DFT results

Pb2CGe (space group R3m)
functional: DFT-PBEsol
electronic DOS in a window of about ±0.2 eV centered on the Fermi energy: 0.227 states/eV per atom

InMn5Nd (space group C2/m, no. 12)
functional: DFT-PBE
cell parameter a: 8.852 Å
lattice constant b: 5.101 Å
unit-cell edge length c: 10.61 Å
∠(a, c) of the conventional cell: 105.4 degrees

FeO2SiSr (space group P4/mmm, no. 123)
functional: DFT-PBE
ΔE_f: -0.66 eV per atom

Mo6W (space group Fmmm, no. 69), under biaxial strain of +2.25% in the (001) plane, other dimensions fixed
functional: DFT-PBE
calculated band gap E_g: 0.00 eV

Bi2Sb2Se3Te3 (space group Cm)
functional: HSE06@PBE
calculated band gap E_g: 0.50 eV

Al2O6SrZr (space group I-42m, no. 121)
functional: DFT-PBEsol
reciprocal of the direction-averaged inverse hole effective mass: 0.983 mₑ

InN3ScY (space group P3m1, no. 156), constrained to the YScGaN3 lattice
functional: DFT-HSE06
calculated min. direct gap: 3.201 eV

LaLuO2S (space group P3m1, no. 156), biaxial ε_∥ = +1.5%, (0001) plane
functional: LDA (VWN)
calculated band gap E_g: 2.51 eV

CdS2Zn (space group P4/mmm, no. 123)
functional: DFT-PBE
remark: doubtful
electronic DOS in a window of about ±0.2 eV centered on the Fermi energy: 0.118 states/eV per atom

CrGa4 (space group C2/m, no. 12), biaxial ε_∥ = +1%, (001) plane
functional: DFT-PBEsol
calculated band gap E_g: 0.00 eV

gamma-AlH3, biaxial ε_∥ = -4.5%, (010) plane
functional: HSE06@PBE
remark: doubtful: the step to a band edge, which was taken from another method's bands, may not hold here
calculated min. direct gap: 4.894 eV
experiment: unstrained AlH3 (R-3c): optical gap 3.72 eV (powder, UV-vis diffuse reflectance absorption edge)

La3O6Y (space group Pm, no. 6), biaxial ε_∥ = -1.5%, (001) plane
functional: BLYP
V/N: 16.6 Å³/atom

Co8MoNbTa2 (space group P3m1, no. 156), under biaxial strain of +2.4% in the (0001) plane, other dimensions fixed
functional: DFT-PBE
mean NN distance: 2.508 Å
minimum first-shell distance around Nb: 2.786 Å
d_max from Nb to its first coordination shell: 3.012 Å

BiN2Th2 (space group I4/mmm, no. 139), external pressure of 2 GPa
functional: SCAN
electronic DOS in a window of about ±0.2 eV centered on the Fermi energy: 0.170 states/eV per atom

BrISr (space group P3m1, no. 156)
functional: rev-vdW-DF2
bulk modulus B: 13 GPa

Si3Sn (space group R3m, no. 160), uniaxially strained by +1.5% along [11-20]
functional: DFT-PBEsol
V/N: 23.5 Å³/atom